Simulation summary

Within r2SCAN, trigonal V2ZrO6F2 [P-3m1] is found to have a static dielectric constant κ of 13.
Within r2SCAN, trigonal SbAsTe3 [P-3m1] is found to have an effective hole mass m_h* along the direction of largest mass of 0.44 m_0, a density of states effective mass of holes m_dh of 0.45 m_0, a VB1–VB2 splitting at the VBM of 0.68 eV and a minimum energy spacing between the highest and second-highest valence bands near the band edge of 0.28 eV.
tetragonal NiTa4Si [I422] was studied in LDA, where its magnetic moment per atom equals 0.0 μ_B/atom.
orthorhombic InSr2N [Cmcm] was studied in PBEsol, where its magnetic moment per atom equals 0.0 μ_B/atom.
Within r2SCAN, monoclinic ZrHfSr2O6 [P21/c] is found to have a magnetic moment per atom of 0.0 μ_B/atom.
Within r2SCAN+rVV10, orthorhombic Ca2NaAs3 [Cmcm] is found to have an α_sol (flat surface) of 56 %, a Q_LSP (−ε′/ε″) at 633 nm of 2.57, a reflectivity at 633 nm of 42 %, a daylight transmittance at a film thickness of 10 nm of 86 % and a variation of reflectance R with polarisation at 633 nm of 79 points.
hexagonal Hf2PS [P-6m2] was studied in PBEsol, where its magnetic moment per atom equals 0.0 μ_B/atom.
Ba3CaBr8 [P-43m] was studied in HSE06, where its computed minimum direct energy gap equals 5.51 eV.
tetragonal HgLi2Na6 [I4/mmm] was studied in r2SCAN, where its α_sol (flat surface) equals 8 %, its Q_LSP (−ε′/ε″) at 555 nm equals 5.78, its reflectivity at 555 nm equals 90 %, its daylight transmittance at a film thickness of 10 nm equals 70 %, its variation of reflectance R with polarisation at 555 nm equals 2 points and its principal plasma energy ratio ħω_p,mid/ħω_p,max equals 1.
A15 Ta3Sb (compare: elements) was studied in PBE, where its PBE-optimized volume equals 18.59 Å³/atom and its GGA-PBE formation energy E_form equals -0.097 eV/atom. In the lab, it shows a volume of 18.24 Å³/atom (diffraction).
PbPtO2 [Imma] was studied in r2SCAN, where its mean atomic volume equals 15 Å³/atom.
Within PBE, from the optical spectrum, orthorhombic PdRu2Zr3 [Cmmm] (wavelength: 633, thickness: 10) is found to have a conduction-electron plasma energy of 4.55 eV.
Within r2SCAN+rVV10, from the elastic constants, monoclinic AuBi2GeSe5 [P2/m] is found to have a polycrystalline longitudinal sound velocity of 2.91 km/s, a polycrystalline transverse sound velocity of 1.65 km/s and a Debye characteristic temperature from elastic data of 175 K.
rhombohedral Al2BiTe2 [R-3m] was studied in r2SCAN+D4, where its magnetic moment per atom equals 0.0 μ_B/atom.
Within r2SCAN, chalcopyrite MgSiP2 [I-42d] is found to have a computed minimum direct energy gap of 1.63 eV. When it is measured, the band gap is 2.34 eV (chalcopyrite, UV-vis-NIR transmittance).
hexagonal HgCs6C48 [P6/mmm] was studied in r2SCAN, where its magnetic moment per atom equals 0.0 μ_B/atom.